Calculated properties

Pd2Ni2AgIn5 (11-20) surface (#156), d_slab = 6.6 Å by r2SCAN -> specific surface energy 1.01 J m-2
Pb7Se6Te (#12) by PET-OMAD-S (machine-learned potential) (remark: without LO-TO splitting) -> highest phonon wavenumber at q = 0 (without LO–TO splitting) 126 1/cm
SrRu2P2 (#139), neutral interstitial B, 25-atom cell, chemical potentials of the pure elements by PET-OMat-S (machine-learned potential) -> defect formation energy 1.21 eV
In6GaP7 (#1), S at the P position (site 2 of 4), sublattice concentration 1/14 by PBEsol (remark: doubtful) -> energy of substitution 0.06 eV
Nb8Sn (#139) by PET-OMat-S (machine-learned potential) -> GH 30.22 GPa, Hill-averaged Young's modulus 85.16 GPa, second-order elastic constant C11 199.9 GPa, second-order elastic constant C12 142.2 GPa, second-order elastic constant C13 125.5 GPa, second-order elastic constant C33 216.3 GPa
Sr2PtZn (Amm2), (010) surface, 4.4 Å film by r2SCAN -> work function Φ 2.46 eV
ScBiRu2O6 (R3), Mg substituting for Sc, 1 in 4 by PBEsol+DMFT -> maximum long-time d-shell magnetic moment in the paramagnetic phase 0.682 Bohr magnetons, max. instantaneous d moment 1.460 Bohr magnetons
molybdenum diphosphide (MoP2) (#36), (1 0 0) face, d_slab = 4.7 Å by HISS -> computed band gap 0.00 eV; vs measured: bulk MoP2 (orthorhombic Cmc21): band gap 0 eV (metallic, no gap)
CaY2ZrP4 (#10), neutral Y vacancy (site 1 of 2), 32-atom cell, chemical potentials of the pure elements by r2SCAN -> defect formation energy 6.82 eV
ZrTiSi (1 0 0) surface (#129), d_slab = 9.4 Å by PBEsol -> work function Φ 3.81 eV
KBiSSe (R3m) by PBEsol (remark: without LO-TO splitting) -> highest phonon wavenumber at q = 0 (without LO–TO splitting) 224 1/cm
ordered Mg0.4Cd0.4Hg0.2S (#1), Cu at the Mg position (site 2 of 2), sublattice concentration 1/6 by PBEsol (remark: doubtful) -> net spin magnetic moment per cell 0.088 Bohr magnetons, maximum site-projected spin moment 0.029 Bohr magnetons